We ran r2SCAN+rVV10 on monoclinic Rb3Zr2I7 in P2/m and found that its cell volume per atom is 40 Å³/atom. We ran r²SCAN on trigonal ZnAl2P2S in P3m1 and found that its cell volume per atom is 20 Å³/atom. When orthorhombic MgNiGa2 in Cmcm is calculated with r2SCAN+rVV10, the cell volume per atom is 15 Å³/atom. We ran r²SCAN on orthorhombic WRu2Os in Pmmn and found that its cell volume per atom is 14 Å³/atom. We ran r²SCAN on monoclinic Ba3YIn2O4 in P2_1/m and found that its cell volume per atom is 23 Å³/atom. When orthorhombic Ag2BiIF4 in Pnma is calculated with HSE, the cell volume per atom is 23 Å³/atom. We ran r2SCAN+U on monoclinic nickel iodate (Ni(IO3)2) in P2_1 and found that its cell volume per atom is 15 Å³/atom. We ran r²SCAN on cubic NiSn2 in Fm-3m and found that its cell volume per atom is 20 Å³/atom. We ran r²SCAN on MgAlBO4 in P21 and found that its cell volume per atom is 9 Å³/atom. Experimentally, MgAlBO4 (Pnma) has a volume of 8.66 Å³/atom (diffraction). We ran r2SCAN+U+rVV10 on rhombohedral cobalt chromate (CoCrO4) in R-3 and found that its cell volume per atom is 16 Å³/atom. As measured, CoCrO4 (Cmcm) has a volume of 11.92 Å³/atom (diffraction). When rhombohedral VMoReN3 in R-3m is calculated with r²SCAN, the cell volume per atom is 10 Å³/atom. When triclinic niobium-germanium (Nb3Ge) in P1 is calculated with r²SCAN, the cell volume per atom is 18 Å³/atom. As measured, Nb3Ge (Pm-3n) has a volume of 17.25 Å³/atom (diffraction). We ran r²SCAN on monoclinic GaNb2O5 in P2_1/m and found that its cell volume per atom is 16 Å³/atom. We ran r2SCAN+rVV10 on PbSnF8 in C2/m and found that its cell volume per atom is 13 Å³/atom. We ran r²SCAN on orthorhombic yttrium oxytelluride (Y2O2Te) in Amm2 and found that its cell volume per atom is 20 Å³/atom. When rhombohedral BiAsSe3 in R-3 is calculated with vdW-DF-cx, the cell volume per atom is 28 Å³/atom. We ran r²SCAN on tetragonal ThPd3Au4 in P4mm and found that its cell volume per atom is 18 Å³/atom. We ran HSE on tetragonal Hg3ZnS4 in I-42m and found that its cell volume per atom is 24 Å³/atom. When monoclinic Ba3(O2)4 in C2/m is calculated with r²SCAN, the cell volume per atom is 17 Å³/atom. When rhombohedral NiCo3As4Te4 in R3 is calculated with r²SCAN, the cell volume per atom is 18 Å³/atom. We ran GGA-PBEsol on cubic PdSn2 in Fm-3m and found that its cell volume per atom is 22 Å³/atom. As measured, PdSn2 (I41/acd) has a volume of 21.37 Å³/atom (diffraction). We ran r2SCAN+rVV10 on triclinic LiGdHg7Cd7Te8Se8 in P1 and found that its cell volume per atom is 31 Å³/atom. We ran r²SCAN on rhombohedral Cu5Ge2 in R-3m and found that its cell volume per atom is 14 Å³/atom. When trigonal Ni5Sb4O15 in P-3 is calculated with HSE, the cell volume per atom is 11 Å³/atom. When orthorhombic magnesium orthotitanate (Mg2TiO4) in Pnma is calculated with HSE, the cell volume per atom is 11 Å³/atom. When Hg17Te2 in Pm is calculated with r2SCAN+rVV10, the cell volume per atom is 27 Å³/atom. When NaBaScWO6 in F-43m is calculated with HSE, the cell volume per atom is 13 Å³/atom. When cubic Mn5Co24 in I-43m is calculated with r²SCAN, the cell volume per atom is 11 Å³/atom. When monoclinic LuIr4B4 in P2/c is calculated with r²SCAN, the cell volume per atom is 13 Å³/atom. When triclinic YSc3Zr10O26 in P-1 is calculated with r2SCAN+rVV10, the cell volume per atom is 12 Å³/atom. When anatase TiO2 in I41/amd is calculated with r2SCAN+rVV10, the cell volume per atom is 11 Å³/atom. Experimentally, it has a volume of 11.36 Å³/atom (diffraction). When rhombohedral Tl2BaO2 in R-3m is calculated with rev-vdW-DF2, the cell volume per atom is 23 Å³/atom.